padmaite (PdBiSe) by r2SCAN+rVV10 -> calculated density 9.67 g/cm3, E_hull (compound itself excluded from the hull) -31 meV per atom, E_coh 3.63 eV atom⁻¹, density of states at the Fermi energy 0.39 per eV per atom; vs measured: density 9.86 g/cm³ (padmaite, calculated from X-ray cell)
hexagonal Bi2FeLu6 (P-62m, hexagonal) by r2SCAN+rVV10 -> magnetic moment per atom 0.1 Bohr magnetons per atom
rhombohedral SnAg3Te3 (R-3, rhombohedral), (2-1-16)-oriented surface by r2SCAN+rVV10 -> E_surf 0.4 J m⁻²
MgNiCu (Cmcm) by G0W0@r2SCAN -> excited-electron lifetime at 2 eV from one-shot GW 5.8 fs, G₀W₀ IMFP for 2 eV electrons 5.7 nm, G₀W₀ IMFP for 5 eV electrons 1.4 nm, G0W0 hole lifetime at 2 eV 2.4 fs, hole IMFP at 2 eV (G0W0) 0.4 nm
hexagonal Bi3OTe3 (P63/m, hexagonal) by r2SCAN+rVV10 -> volume per atom 33 Å³/atom
hexagonal Al2ScB6 (P6/mmm, hexagonal) by DFT (r2SCAN) -> E_form -0.3 eV atom⁻¹
tetragonal GaFeMgO4 (P4122, tetragonal) by DFT (r2SCAN) -> K0 190 GPa
α-molybdenum disilicide (I4/mmm, tetragonal) by r2SCAN+rVV10 -> width of the photon-energy range with indefinite permittivity 0.00 eV, chroma 6, lightness L* 74, red–green coordinate a* 0.00, yellowness (b*) -6, lowest principal plasma energy 2.16 eV
Li3Mg4Ga (R-3m) by r2SCAN+rVV10 -> degree of current spin polarization (negative when minority-spin dominated) 0.00 %, vF (rms) 9.25 10⁵ m/s, minimum plasma energy ħω_p over all directions 5.52 eV, resistivity–mean free path product 14.7 10⁻¹⁶ Ω m², ρλ along the best axis 14.1 10⁻¹⁶ Ω m², ρ0λ along the worst transport axis 16.1 10⁻¹⁶ Ω m²
tetragonal InCo2Zr2 (P4/mbm, tetragonal) by DFT (r2SCAN) -> K0 122 GPa
cubic InCu2Ho (Fm-3m, cubic) by DFT (r2SCAN) -> volume per atom 18 Å³/atom; vs measured: volume 17.77 Å³/atom (diffraction)
Zn2TiO4 (C2/m) by DFT (r2SCAN) -> volume per atom 11 Å³/atom; vs measured: Zn2TiO4 (P4322): volume 10.81 Å³/atom (diffraction)
Zn2GeSiP4 (I-4) by r2SCAN+rVV10 -> lattice contribution to the thermal conductivity along a at 300 K (Boltzmann transport, r2SCAN functional) 33.35 W/mK, lattice contribution to the thermal conductivity along b at 300 K (Boltzmann transport, r2SCAN meta-GGA) 33.35 W/mK, r2SCAN BTE lattice thermal conductivity along c at 300 K 31.17 W/mK, cutoff MFP giving half of the total lattice thermal conductivity at 300 K by the BTE with the r2SCAN meta-GGA 641.4 nm, directionally averaged lattice thermal conductivity κl at 300 K for a monoisotopic composition (Peierls–Boltzmann equation, r2SCAN) 34.05 W/mK, 4-phonon to total scattering rate ratio for heat-carrying modes (phonon BTE, r2SCAN, 300 K) 6.5 %
MnGa2S4 (I-4) by r2SCAN+rVV10 -> magnetic moment per atom 0.0 Bohr magnetons per atom
cubic yttrium fluoride (Pm-3m, cubic) by DFT (r2SCAN) -> volume per atom 21 Å³/atom; vs measured: YF3 (Pnma): volume 11.95 Å³/atom (diffraction)
InTi3N2 (P63/mmc) by DFT (r2SCAN) -> K0 179 GPa
cubic Co6Ta2B (Fm-3m, cubic) by revTPSS -> volume per atom 11 Å³/atom
GeSiTe3 (P21/c) by r2SCAN+D4 -> volume per atom 33 Å³/atom
t-zirconia by DFT (r2SCAN) -> magnetic moment per atom 0.0 Bohr magnetons per atom
hexagonal NbTl3O4 (P63, hexagonal) by r2SCANh -> electronic dielectric constant 3.81, frequency of the softest optical mode at the Brillouin-zone center 23 cm⁻¹, maximum phonon frequency ω_max at Γ (with NAC) 828 cm⁻¹
monoclinic CuZr2Sb3 (P21/m, monoclinic) by r2SCAN+rVV10 -> width of the photon-energy range with indefinite permittivity 0.00 eV, chroma 1, lightness L* 74, red–green coordinate a* 1, yellowness (b*) 0.0, lowest principal plasma energy 1.61 eV
orthorhombic Cu2GeSeS2 (Imm2, orthorhombic) by DFT (r2SCAN) (remark: without scattering by electrons) -> lattice contribution to the thermal conductivity along a at 300 K (Boltzmann transport, r2SCAN functional) 5.62 W/mK, lattice contribution to the thermal conductivity along b at 300 K (Boltzmann transport, r2SCAN meta-GGA) 4.47 W/mK, r2SCAN BTE lattice thermal conductivity along c at 300 K 4.31 W/mK, directionally averaged lattice thermal conductivity κl at 300 K for a monoisotopic composition (Peierls–Boltzmann equation, r2SCAN) 4.83 W/mK, largest eigenvalue of κ_lat (r2SCAN, phonon BTE, T = 300 K) 5.62 W/mK
monoclinic InTeS (P21/c, monoclinic) by r2SCAN+rVV10 -> magnetic moment per atom 0.0 Bohr magnetons per atom
monoclinic Ni3Zn2O8 (C2/m, monoclinic) by AMSET without the carriers' screening of phonons (r2SCAN's bands fitted to HSE06's, with spin-orbit coupling) -> POP share of the total hole scattering rate at 600 K (pure crystal) 93 %, best-to-worst-axis S²σ ratio at 600 K from AMSET, at the hole concentration that maximises the best-axis S²σ 3.1, maximum p-type power factor along the best axis at 600 K from AMSET 12.2 μW/(cm K²), σ (p = 10¹⁹ cm⁻³, 600 K, AMSET) 2 S/cm, AMSET carrier mobility at a p-type doping level of 10¹⁹ cm⁻³ and T = 600 K 1 cm2/V·s